Computed values

[PBEsol+U+D3(BJ)-ATM] tetragonal Li2ZnBr4 (lithium tetrabromozincate) (P-42m, #111): elastic modulus C13 = 18.07 GPa, elastic modulus C33 = 26.14 GPa, elastic modulus C44 = 11.38 GPa, polycrystalline Poisson's ratio ν (Hill average) = 0.337, longitudinal acoustic velocity (polycrystalline average) = 2.713 km/s, transverse acoustic velocity vT in polycrystalline form = 1.346 km/s
[AM05] w-boron nitride, -2.4% uniaxial strain along [11-20]: calculated Eg^dir = 8.066 eV [expt.: BN (hexagonal (h-BN), P63/mmc): smallest direct gap = 6.45 eV (film, doped, 300 K, photocurrent excitation spectroscopy)]
[r2SCAN] WC-type tungsten mononitride: cell volume per atom = 10 Å3/atom [expt.: volume = 10.23 Å³/atom (diffraction)]
[HSE06+D3(BJ)] Zr3SeS5 (R3): calculated band-gap energy = 1.2 eV
[PBEsol] cubic HfCo4Pt (F-43m, #216): density of states within about 0.2 eV of the Fermi energy = 1.461 states/eV per atom, spin polarisation in the vicinity of the Fermi level = -75.13 %, largest local magnetic moment (spin contribution) = 1.440 μB
[HISS] hexagonal Sc2AsSe (P6_3/mmc, #194): density of states within about 0.2 eV of the Fermi energy = 0.409 states/eV per atom
[BEEF-vdW] orthorhombic NbWMo2 (Imm2, #44): density of states within about 0.2 eV of the Fermi energy = 0.481 states/eV per atom, average Fermi velocity = 7.128 10⁵ m/s
[rVV10] Ag2Pb2S3 (C2/m), on the lattice of Na2Pb2S3: calculated Eg^dir = 0.871 eV
[PET-OMat-S (machine-learned potential)] Ti6HfAl (P-6m2), +1% biaxial strain in the (0001) plane, other dimensions held (remark: without LO-TO splitting): highest Γ-point phonon frequency = 243 cm⁻¹
[PBEsol] orthorhombic In2SbAsS6 (Pmn2_1, #31): transverse acoustic velocity vT in polycrystalline form = 1.720 km/s, Debye temperature from elastic wave velocities = 200.3 K
[HSE06] In2Al2AsBi3 (P3m1): calculated band-gap energy = 0.0 eV
[r2SCAN] orthorhombic LiNi2AsP (Cmcm, #63): ΔEf = -0.5 eV/atom
[SCAN+rVV10] Mo2Se3Te (P-6m2): hole effective mass (harmonic mean over directions) = 0.674 m_0
[PBEsol] tetragonal CaSiP2 (I-42d, #122): ΔEf = -0.7 eV/atom
[r2SCAN] CoCuSn2 (I-4m2) (remark: doubtful): ΔEf = 0.4 eV/atom
[LAK] tetragonal VW2NbSi8 (P4/mmm, #123): cell volume per atom = 14 Å3/atom
[r2SCAN] tetragonal TiMoSb (I4mm, #107): ΔEf = -0.2 eV/atom
[PBEsol] tetragonal Zr3Pt4As4 (I-42m, #121): hole effective mass (harmonic mean over directions) = 0.250 m_0, modulus of rigidity (Hill average) = 42.53 GPa, Young's modulus E in the Hill approximation = 114.8 GPa, elastic modulus C11 = 167.3 GPa, elastic modulus C12 = 109.6 GPa
[HSE06] rhombohedral MgTiN2 (R-3m, #166), at 4.5 GPa: relative change in volume ΔV/V0 = -1.907 %
[SG4] monoclinic Nb2Ni (C2/m, #12): calculated band-gap energy = 0.0 eV
[TASK] rhombohedral Mg2TiGeO6 (R3, #146): calculated band-gap energy = 4.3 eV
[PBEsol] trigonal GeSi2 (P-3m1, #164), -3% biaxial strain in the (0001) plane: cell volume per atom = 20 Å3/atom
[LDA] rhombohedral Pb2CdSnTe4 (R3m, #160), +2% uniaxial strain along [0001]: total energy per atom referenced to zero strain = 1.677 meV per atom, uniaxial tensile stress (negative in compression) = 0.897 GPa
[LDA] orthorhombic Cr2Ni (Fmmm, #69): calculated band-gap energy = 0.0 eV